DFT results

Q: What does PET-OMat-S (machine-learned potential) give for TiMoCoAl (Pmmm)?
A: The volume is 14.1 Å3/atom.

Q: What does LDA give for InCu3O2 (Cmce)?
A: The volume is 15.1 Å3/atom.

Task: estimate the PBE result for Zr3GeO8 (I-42m).
Answer: volume 11.2 Å3/atom
Experiment gives Zr3GeO8 (I-42m) a volume of 10.91 Å³/atom (diffraction).

Task: estimate the vdW-DF-cx result for Pt5TlPb (P4/mmm).
Answer: volume 18.5 Å3/atom

Q: What does GFN1-xTB (tight binding) give for ordered Sn0.375Si0.125Ge0.5 (R3) ((0001) biaxial strain, ε = +1%)?
A: The volume is 24.1 Å3/atom.

Task: estimate the CHGNet 0.3.0 (machine-learned potential) result for InNbO3 (R32).
Answer: volume 15.2 Å3/atom

Q: What does PBE give for Hf3Pd2Si3 (Cmcm)?
A: The volume is 16.6 Å3/atom.

Task: estimate the PBEsol result for Sc2In3AlN6 (Pmm2) (at a pressure of 8 GPa).
Answer: volume 11.1 Å3/atom

Task: estimate the r2SCAN result for β-tin-type InSb ((001) biaxial strain, ε = +0.8%).
Answer: volume 27.8 Å3/atom
In experiments on unstrained InSb (F-43m), the volume is 33.98 Å³/atom (diffraction).

Task: estimate the PBE result for DyNi2Ga (Pnma).
Answer: volume 16.1 Å3/atom

Task: estimate the LDA result for HfTiTaN3 (P3m1).
Answer: volume 10.2 Å3/atom

Q: What does EAM (force field) give for Ag (uniaxial [001] strain of -2%)?
A: The volume is 17.1 Å3/atom.
Experiment gives unstrained Ag (Fm-3m) a volume of 17.05 Å³/atom (293 K, diffraction).